DFT results

the MgRh2Zn2 (100) surface (P4/mbm) (thickness t = 3.4 Å) was studied in HSE06, where its theoretical E_gap equals 0.00 eV.
the fcc Ir (311) surface (Fm-3m) (thickness t = 3.5 Å) was studied in HSE03, where its theoretical E_gap equals 0.00 eV. When bulk Ir (Fm-3m) is measured, the band gap is 0 eV (a metal, no gap).
Within HSE06, the Ti2VGe2 (101) surface (P4/mbm) (thickness t = 7.7 Å) is found to have a theoretical E_gap of 0.00 eV.
The (001) surface of LaRhGe2 (Cmcm) (4.3 Å film) was studied in HISS, where its theoretical E_gap equals 0.00 eV.
Hf2ZrTiPd4Ge8 (I4mm) was studied in HSE06, where its theoretical E_gap equals 0.00 eV.
the In2AlNP2 (010) surface (Imm2) (thickness t = 7.9 Å) was studied in HISS, where its theoretical E_gap equals 1.17 eV.
the CsAuClF2 (100) surface (C2/m) (thickness t = 9.4 Å) was studied in PBEsol, where its theoretical E_gap equals 1.03 eV.
Within HSE06, a film, in (110) orientation, of Ta2NbRu2Cu (around 8 angstroms thick, outermost ruthenium swapped out for nickel) is found to have a theoretical E_gap of 0.00 eV.
Within PBEsol, TiNb2Co4Ge4 (Imm2) is found to have a theoretical E_gap of 0.00 eV.
the Ti5V3C2N2 (010) surface (Cm) (thickness t = 10.2 Å) was studied in r2SCAN+rVV10, where its theoretical E_gap equals 0.00 eV.
Within HSE03, the Sc3Mn2PdGe3 (010) surface (Amm2) (thickness t = 16.9 Å) (remark: not the ground state) is found to have a theoretical E_gap of 0.00 eV.
Cd3Zn2Se5 (Cm) was studied in HSE06, where its theoretical E_gap equals 1.72 eV. In the lab, Cd0.6Zn0.4Se (alloy, hexagonal wurtzite, P63mc) shows a band gap of 2.2 eV (film, 300 K, optical transmission).
Within PBEsol, Cd4HgS4Se (R3m) is found to have a theoretical E_gap of 0.36 eV.
Within HISS, Ti2MoWGe4Si4 (C222) is found to have a theoretical E_gap of 0.00 eV.
A film, in (101) orientation, of Sc2O (approximately 12 Å thick) was studied in HSE06, where its theoretical E_gap equals 0.00 eV.
A film, in (001) orientation, of Ag2Cu3Al (film thickness ~13 Å, plane indexed on the ordered lattice, Ni replacing the outermost Ag atoms) was studied in HSE06, where its theoretical E_gap equals 0.00 eV.
The (001) surface of Sr2CrN3 (P-1) (18.1 Å film) was studied in HISS, where its theoretical E_gap equals 2.65 eV.
the Mg5Ni (110) surface (P4/mmm) (thickness t = 8.8 Å) was studied in HSE06, where its theoretical E_gap equals 0.00 eV.
Within TASK, the Tl3Cd2I7 (010) surface (Pbam) (thickness t = 14.7 Å) is found to have a theoretical E_gap of 3.35 eV.
Within HSE06+D3, an atomically thin sheet of AlOCl (Pca21) (2-layer slab) is found to have a theoretical E_gap of 5.77 eV.
Within HSE06, Mo5WFe2S8 (P1) (remark: doubtful: the cells may be in different spin or electronic states, so their differences needn't come from the stated change) is found to have a theoretical E_gap of 0.95 eV.
C54-TiSi2 was studied in LDA, where its theoretical E_gap equals 0.00 eV. As measured, TiSi2 (Fddd) has a band gap of 0 eV (a metal, no gap).
An atomically thin sheet of Ge6SnTe8 (R-3) (2-layer slab) was studied in HSEsol, where its theoretical E_gap equals 0.39 eV.
In5N2P2Sb (I-4m2) was studied in HISS, where its theoretical E_gap equals 0.00 eV.
the CdSnS2 (11-20) surface (P63mc) (thickness t = 4.0 Å) was studied in PBEsol, where its theoretical E_gap equals 2.00 eV.
Within HSE06, the CaPtSi (010) surface (Pnma) (thickness t = 6.5 Å) is found to have a theoretical E_gap of 0.00 eV.
Within HSE06, a sheet of SnGeTe3 (P-31m) (3 layers) is found to have a theoretical E_gap of 0.00 eV.
V2MoSi (P42/mmc) was studied in vdW-DF3-opt2, where its theoretical E_gap equals 0.00 eV.
A film, in (10-10) orientation, of Nb2RuAl3 (film thickness ~13 Å, plane indexed on the ordered lattice, Si replacing the outermost Al atoms) was studied in HSE06, where its theoretical E_gap equals 0.00 eV.
Within HSEsol, Si3GeC4 (Cm) is found to have a theoretical E_gap of 2.89 eV.
Within HISS+SOC, the (001) surface of NbWMo (C2/m) (9.0 Å film) is found to have a theoretical E_gap of 0.00 eV.
the Cs2SrZn2S4 (010) surface (C2/m) (thickness t = 6.1 Å) was studied in HSE06, where its theoretical E_gap equals 1.72 eV.